{"compound": "Na2Pb2S3", "space_group": "C2/m", "system": "+0.75% uniaxial strain along [001]", "method": "DFT (PBEsol)", "volume [Å3/atom]": 28.4}
{"compound": "AgPS4Sn", "space_group": "Imma, orthorhombic", "method": "PET-OMAD-S (machine-learned potential)", "remark": "without LO-TO splitting", "maximum zone-center phonon frequency (no LO-TO splitting) [cm^-1]": 364}
{"compound": "CaLa2Zn3", "space_group": "P4/mmm", "method": "DFT (PBEsol)", "C33 [GPa]": 71.20, "C44 [GPa]": 32.98, "orientationally averaged unscreened plasma frequency [eV]": 3.635, "ωp (basal plane) [eV]": 3.694, "Drude ħω_p (c-axis component) [eV]": 3.514, "ρ0λ averaged over transport directions [10⁻¹⁶ Ω m²]": 17.61}
{"compound": "Fr2AsOCl3F2", "space_group": "Cm", "method": "r2SCAN+D3(BJ)", "remark": "doubtful: it includes the strain energy of another functional's geometry", "mixing energy relative to Fr2AsOF5 and Fr2AsOCl5 in the I4mm structure [meV per atom]": 15.20}
{"compound": "Si2STe2Se", "space_group": "Cm", "method": "rVV10", "conduction-band effective mass [m_0]": 0.45}
{"compound": "tungstenite (tungsten(IV) sulfide)", "space_group": "P63/mmc, hexagonal", "system": "(0001)-plane biaxial strain: +1%", "method": "r2SCAN+D3(BJ)", "strain energy [meV per atom]": 3.345, "average in-plane stress (tensile positive) [GPa]": 3.026}
{"compound": "Al2InN4Sc", "space_group": "P-4m2, tetragonal", "system": "external pressure of 7.5 GPa", "method": "BLYP", "calculated electronic band gap [eV]": 2.04}
{"compound": "AuGa2Ti", "space_group": "P4/mmm, tetragonal", "method": "HSE06 hybrid DFT", "C13 [GPa]": 93.03, "C33 [GPa]": 197.8, "C44 [GPa]": 51.55, "Poisson's ratio (Voigt–Reuss–Hill average)": 0.327, "speed of sound (longitudinal, polycrystalline) [km s⁻¹]": 4.439, "vt (polycrystal) [km s⁻¹]": 2.252}
{"compound": "β-trisilicon tetranitride", "space_group": "P63/m, hexagonal", "system": "(0001)-plane biaxial strain: +0.5%", "method": "r2SCAN meta-GGA", "εzz (z normal to the (0001) plane) [%]": -0.193}
{"compound": "NbO4Sb", "space_group": "Cmc21, orthorhombic", "system": "(001)-plane biaxial strain: -0.8%", "method": "HSE06 hybrid DFT", "remark": "without LO-TO splitting", "maximum zone-center phonon frequency (no LO-TO splitting) [cm^-1]": 918}
{"compound": "SrHfPtAs2", "space_group": "I-4m2", "method": "DFT (PBEsol)", "formation enthalpy [eV per atom]": -0.97}
{"compound": "Ca2LaCu", "space_group": "P4mm", "method": "DFT-LDA", "formation enthalpy [eV per atom]": 0.00}
{"compound": "PbSSe", "space_group": "Pmn21, orthorhombic", "method": "AM05", "calculated electronic band gap [eV]": 0.42}
{"compound": "In2Ga2P3As", "space_group": "R3m", "system": "on the lattice of In2Ga2P3Sb", "method": "r2SCAN meta-GGA", "calculated electronic band gap [eV]": 0.60}
{"compound": "Ga4AlP4Sb", "space_group": "Imm2", "method": "MACE-MPA-0 (machine-learned potential)", "remark": "without LO-TO splitting", "maximum zone-center phonon frequency (no LO-TO splitting) [cm^-1]": 411}
{"compound": "BiO5SbSi", "space_group": "Cm, monoclinic", "method": "DFT (PBEsol)", "ρ_calc [g cm⁻³]": 6.678, "average nearest-neighbor distance ⟨dNN⟩ [Å]": 1.860, "unit cell dimension a [Å]": 5.398, "b [Å]": 15.17, "cell parameter along the c axis [Å]": 5.331, "cell angle beta (conventional cell) [deg]": 91.08}
{"compound": "CaAu2Se2", "space_group": "P-3m1", "method": "DFT (PBEsol)", "remark": "without LO-TO splitting", "maximum zone-center phonon frequency (no LO-TO splitting) [cm^-1]": 176}
{"compound": "pyrite-type PtP2", "space_group": "Pa-3", "method": "HSE06 hybrid DFT", "calculated electronic band gap [eV]": 1.80}
{"compound": "Pd2VZn", "space_group": "P4/mmm, tetragonal", "method": "HSE06 hybrid DFT", "bulk modulus B0 [GPa]": 180}
{"compound": "wurtzite gallium(III) antimonide", "method": "DFT (PBEsol)", "remark": "without LO-TO splitting", "maximum zone-center phonon frequency (no LO-TO splitting) [cm^-1]": 221, "lab value": "GaSb (zinc blende, F-43m): highest zone-centre phonon 225.6 cm⁻¹ (Raman scattering)"}
{"compound": "InSc7", "space_group": "Fm-3m, cubic", "method": "DFT-LDA", "mean density of states in a window of roughly ±0.2 eV centred on EF [states/eV per atom]": 1.382}
{"compound": "Zn2OS", "space_group": "Cm", "method": "GW (G₀W₀@r2SCAN)", "calculated smallest direct gap [eV]": 2.358}
{"compound": "HfTeSe", "space_group": "C2/m", "system": "at 6 GPa", "method": "SCAN+rVV10", "volume [Å3/atom]": 24.3}
{"compound": "ZnGa2O4 (zinc gallium oxide)", "space_group": "Cmcm, orthorhombic", "method": "MACE-MPA-0 (machine-learned potential)", "formation enthalpy [eV per atom]": -1.77}